{"formula": "MnCoPtAl", "sg": "No. 216", "xc": "TPSS", "average DOS within approximately ±0.2 eV of the Fermi level [states/eV per atom]": 0.208, "⟨vF⟩ [10⁵ m/s]": 7.714, "spin polarisation of the electronic states near the Fermi level [%]": 93.28, "largest local magnetic moment (spin contribution) [Bohr magnetons]": 3.459}
{"formula": "Ba3Ta2CrO9", "sg": "No. 164", "case": "+1% strain applied along the [0001] axis", "xc": "r²SCAN+rVV10", "magnetic moment [μ_B/atom]": 0.13}
{"formula": "Zr2Nb3Cr", "sg": "No. 166", "xc": "LDA", "remark": "doubtful: it includes the strain energy of another functional's geometry", "E_f [eV/atom]": 0.09}
{"formula": "NS2", "sg": "No. 102", "xc": "optB86b-vdW", "calculated Eg [eV]": 1.35}
{"formula": "InCuS2", "sg": "No. 166", "xc": "GGA-PBEsol", "volume per atom [Å³/atom]": 22.4, "measured": "InCuS2 (I-42d): volume = 21.20 Å³/atom (diffraction)"}
{"formula": "TiVO4", "sg": "No. 26", "case": "under biaxial strain of +1.5% in the (001) plane, other dimensions fixed", "xc": "SevenNet-0 (machine-learned potential)", "energy difference ΔE with respect to the unstrained lattice [meV atom⁻¹]": 4.277, "⟨σ∥⟩ (tension positive) [GPa]": 2.725}
{"formula": "β-O", "xc": "r²SCAN", "largest local magnetic moment (spin contribution) [Bohr magnetons]": 0.654}
{"formula": "Mg3V2O8", "sg": "No. 64", "xc": "r²SCAN", "calculated Eg [eV]": 3.65, "measured": "optical gap = 3.85 eV (fundamental absorption boundary, optical absorption)"}